At the PBEsol level, neutral carbon in an interstitial position in TiNbGe4 (space group Amm2, #38) (30-atom host supercell, chemical potentials taken from the elemental phases) (remark: doubtful: it includes the strain energy of another functional's geometry) shows an E_form of 2.5 eV.

At the PET-MAD-S 1.6 (machine-learned potential) level, Cs2LiGaF6 (space group P-3m1, #164) shows a cell volume per atom of 17 Å^3/atom. When Cs2LiGaF6 (P-3m1) is measured, the volume is 17.20 Å³/atom (diffraction).

At the PBE level, BeZnTa6Ga2 (space group Amm2) (remark: doubtful: it includes the strain energy of another functional's geometry) shows a ΔEf of -0.2 eV atom⁻¹.

At the r2SCAN level, sulfur incorporated on the phosphorus sublattice in YAlPAs (space group Pmm2, #25) (1 out of 8) shows a unit-cell parameter a of 4.095 Å, a b lattice parameter of 4.157 Å, a unit cell dimension c of 6.256 Å, a ⟨d⟩ from the doped site to its 4 NNs of 2.611 Å and a change in average atomic volume of -0.446 %.

At the r2SCAN level, aluminum incorporated on the tin sublattice in ordered Sn0.25Si0.75 (space group C2/m, #12) (1 out of 8) (remark: doubtful: it includes the strain energy of another functional's geometry) shows a ΔE_sub of -0.6 eV.

At the r²SCAN+D4 level, a (100)-oriented surface of SrCdSi3 (space group I4mm, #107) (slab thickness = 4.6 Å) shows a workfunction of 4.0 eV.

At the PBE+D4 level, a two-dimensional structure of rhombohedral bismuth selenide (space group R-3m, #166) (3 ML) shows a theoretical band gap Eg of 0.4 eV. Experiment gives Bi2Se3 (tetradymite-type, 2 quintuple layers, R-3m) an optical gap of 0.8 eV (few layers, film, 2 layers, optical absorption).

At the MACE-MPA-0 (machine-learned potential) level, ordered Sr0.5Ca0.5Cl2 (space group R-3m, #166) shows a ΔEf of -2.5 eV atom⁻¹.

According to RPBE, a neutral phosphorus vacancy (site 5 of 6) in InAl5P6 (space group P3m1, #156) (48-atom supercell) (remark: doubtful: the moment doesn't fit the electron count, so bands are partly filled on this k-mesh) has a total spin moment per cell of 0.560 μB and a largest on-site spin moment of 0.037 μB.

According to r2SCAN, a neutral Zr vacancy in ZrTiSi2 (space group P21/m) (32-atom cell, from the pure elements) (remark: doubtful: it includes the strain energy of another functional's geometry) has an E_form of 3.8 eV.

According to HSE06, Cu substituting for Zn in Mg2ZnO3 (space group P-3m1) (1 in 9) (remark: doubtful) has a theoretical largest spacing between adjacent energy levels near the Fermi level of 2.281 eV.

At the PBE+D3 level, a two-dimensional structure of Sb2S3 (antimony trisulfide) (space group R-3m, #166) (2 ML) shows an E_vac − E_VBM of 5.8 eV.